Calculated properties

Task: estimate the DD-RSH-CAM result for monoclinic Ba2BiTaO6 (+1% biaxial strain in the (100) plane).
Answer: theoretical E_gap 4.2 eV
In the lab, Ba2BiTaO6 (R-3) shows a band gap of 3.2 eV (film, 40 nm, optical absorption).

Q: What does HSE06 hybrid DFT give for Mg2Mn5STe6 (space group R3m, No. 160) (on the lattice of Mg2Zn5STe6)?
A: The theoretical E_gap is 1.2 eV.

Task: estimate the LDA (VWN) result for silver aluminum selenide (space group P3m1, No. 156).
Answer: theoretical E_gap 0.7 eV
Experimentally, AgAlSe2 (chalcopyrite, I-42d) has a band gap of 2.55 eV.

Q: What does HSE06 hybrid DFT give for Hf3Ag2AuZn6 (space group Immm, No. 71)?
A: The theoretical E_gap is 0.0 eV.

Q: What does PBEsol+DMFT give for CrIr3 (space group Pm-3m, No. 221) (+2% uniaxial strain along [111])?
A: The theoretical E_gap is 0.0 eV.

Q: What does HSE06 hybrid DFT give for In2Ga2P3As (space group Cmm2, No. 35) (on the lattice of In2Ga2P3Sb)?
A: The theoretical E_gap is 1.1 eV.

Task: estimate the DFT-LDA result for Mg2ZrCu (space group I4/mmm, No. 139).
Answer: theoretical E_gap 0.0 eV

Task: estimate the HSE06 hybrid DFT result for YPb2SbO6 (space group C2/m, No. 12) (+3% shear strain between [001] and [010]).
Answer: theoretical E_gap 3.4 eV

Task: estimate the HSE06@PBE result for RbNaS (space group P4/nmm, No. 129) (-0.5% uniaxial strain along [001]).
Answer: theoretical E_gap 3.5 eV

Q: What does r²SCAN+SOC give for MgLaCd2 (space group R-3m, No. 166) (on the lattice of MgLaAg2)?
A: The theoretical E_gap is 0.0 eV.

Q: What does HISS give for MnGaGe (space group P4/nmm, No. 129) (-3.6% biaxial strain in the (100) plane)?
A: The theoretical E_gap is 0.0 eV.

Task: estimate the HSE06 hybrid DFT result for TaNbW2Mo8 (space group P-1, No. 2) (+2.4% biaxial strain in the (100) plane).
Answer: theoretical E_gap 0.0 eV

Q: What does DFT-LDA give for zirconium monosulfide (space group P4/nmm, No. 129) (+2% biaxial strain in the (001) plane, other dimensions held)?
A: The theoretical E_gap is 0.0 eV.
In the lab, unstrained ZrS (NaCl type, Fm-3m) shows a band gap of 0 eV (a metal, no gap).

Q: What does HSE06 hybrid DFT give for HfZr2Ru3 (space group P4/mmm, No. 123)?
A: The theoretical E_gap is 0.0 eV.

Task: estimate the HSE06 hybrid DFT result for Sr2ZrO3F2 (space group P4/nmm) (on the lattice of Sr2TiO3F2).
Answer: theoretical E_gap 5.5 eV

Task: estimate the HSE06 hybrid DFT result for CuIn3P2Se2 (space group P-4m2).
Answer: theoretical E_gap 0.9 eV

Task: estimate the r2SCAN meta-GGA result for Ca3La2 (space group R-3m, No. 166).
Answer: theoretical E_gap 0.0 eV

Task: estimate the r²SCANh result for zinc telluride (space group P6422, No. 181) (+4.5% shear strain between [0001] and [1-100]).
Answer: theoretical E_gap 1.5 eV
In experiments on unstrained ZnTe (F-43m), the band gap is 2.28 eV (298 K).

Q: What does HSEsol give for Sn2Si3C4Ge (space group R3m, No. 160) (at 4.5 GPa)?
A: The theoretical E_gap is 0.0 eV.

Task: estimate the HSE06 hybrid DFT result for GeIn2S2Te2 (space group R3m, No. 160).
Answer: theoretical E_gap 0.0 eV

Task: estimate the HSE06+D3(BJ) result for Ag2Ga2SSe3 (space group R3m, No. 160).
Answer: theoretical E_gap 0.0 eV

Q: What does HSE06 hybrid DFT give for SrCa2P2 (space group P-3m1, No. 164)?
A: The theoretical E_gap is 2.3 eV.

Q: What does GGA-PBEsol give for AuBiF4 (space group I41/amd, No. 141)?
A: The theoretical E_gap is 1.6 eV.

Q: What does QSGW give for Sn3Si5 (space group I-42m)?
A: The theoretical E_gap is 1.0 eV.

Task: estimate the GGA-PBEsol result for SrAl2C2 (space group P-3m1) (+2.4% biaxial strain in the (0001) plane).
Answer: theoretical E_gap 0.4 eV

Task: estimate the HSE06 hybrid DFT result for CdHgZn5Se7 (space group R3m).
Answer: theoretical E_gap 1.3 eV

Q: What does LC-ωPBE give for AgHg2BSe4 (space group I-4, No. 82) (-1.6% biaxial strain in the (001) plane)?
A: The theoretical E_gap is 5.1 eV.

Q: What does optPBE-vdW give for GaGe2SbSe5 (space group P3m1, No. 156)?
A: The theoretical E_gap is 0.0 eV.

Task: estimate the PBEsol+DMFT result for HfV2 (space group I4/mmm).
Answer: theoretical E_gap 0.0 eV
Experiment gives HfV2 (C15 Laves (MgCu2 type), Fd-3m) a band gap of 0 eV (a metal, no gap).

Task: estimate the HSE06 hybrid DFT result for ZnIn2SiN4 (space group I-42m, No. 121).
Answer: theoretical E_gap 2.2 eV

Task: estimate the PBEsol+D3(BJ) result for AgIn2AsSe2 (space group I-4m2, No. 119) (on the lattice of AgIn2PSe2).
Answer: theoretical E_gap 0.0 eV

Q: What does DFT-LDA give for Ba2ZnH6 (space group P-3m1, No. 164) (+1.2% biaxial strain in the (0001) plane)?
A: The theoretical E_gap is 1.1 eV.